Simulation summary

Task: estimate the MACE-MPA-0 (machine-learned potential) result for In3Rh (P42/mnm).
Answer: atomic volume 22.9 Å³ per atom

Q: What does r²SCAN give for Ba2PbTe3 (P-3m1)?
A: The enthalpy of formation is -1.56 eV atom⁻¹.

Task: estimate the PET-OMat-S (machine-learned potential) result for La2RhPdB2N2 (C222).
Answer: enthalpy of formation -1.10 eV atom⁻¹

Task: estimate the SG4 result for MgSn2Zn3O6 (P4mm).
Answer: calculated Eg 0.19 eV

Experimentally, Li (bcc, Im-3m) has a Debye temperature of 344 K.
Task: estimate the PBEsol result for Li (I4/mmm).
Answer: θD from elastic constants 386.0 K

Task: estimate the vdW-DF-C09 result for Pt2Se3 (R-3m).
Answer: density of states within about 0.2 eV of the Fermi energy 0.265 states/eV per atom

Task: estimate the r²SCAN result for Cr4ZrSe8 (P-3m1) (spins alternating (10-10) planes).
Answer: net spin moment 0.00 Bohr magnetons per atom

Q: What does r²SCAN give for AgAlLa4Zn2 (C2/m) (C2/m ordering) (remark: doubtful: it includes the strain energy of another functional's geometry)?
A: The configurational energy (R-3m ordering taken as zero) is -1.068 meV atom⁻¹.

Task: estimate the r²SCAN result for CdMgSe2 (P-3m1).
Answer: density 5.573 g/cm³, mean nearest-neighbour distance 2.790 Å, unit cell dimension a 3.930 Å, c 19.70 Å and ⟨dNN⟩ (Se site, 6-fold coordination) 2.801 Å

Q: What does TASK give for Ba2MnS6U (Fm-3m) (+1.5% [110] uniaxial strain)?
A: The highest spin moment of any atom is 4.195 μB.

Q: What does WC give for Cs2GeClBr3 (Immm) (-3% biaxial strain in the (001) plane)?
A: The calculated lowest direct bandgap is 1.143 eV.

Q: What does PBEsol give for hexagonal-diamond Ge (P63/mmc) (+4.5% shear strain between [0001] and [1-100])?
A: The elastic strain energy is 5.402 meV atom⁻¹ and the stress in shear is 1.697 GPa.

Task: estimate the DD-r²SCANH result for AlH6Lu (R-3m) (pressurized to 4 GPa).
Answer: calculated lowest direct bandgap 4.049 eV

Task: estimate the PBEsol result for In3GaAs4 (Amm2) (+3% biaxial strain in the (001) plane).
Answer: unit cell dimension a 4.362 Å, b 10.77 Å, c 9.929 Å, density 5.082 g/cm³, mean nearest-neighbour distance 2.583 Å and shortest As–neighbor distance in the first coordination shell 2.524 Å

Q: What does r²SCAN+D3(BJ) give for C10H8N2 (P21/c) (+1% uniaxial strain along [001])?
A: The effective mass of electrons is 4.25 m_e.

When unstrained SZn (16-layer polytype, P63mc) is measured, the volume is 19.78 Å³/atom (diffraction).
Q: What does Stillinger-Weber (force field) give for SZn (P63mc) (+1.5% [1-100] uniaxial strain)?
A: The atomic volume is 19.8 Å³ per atom.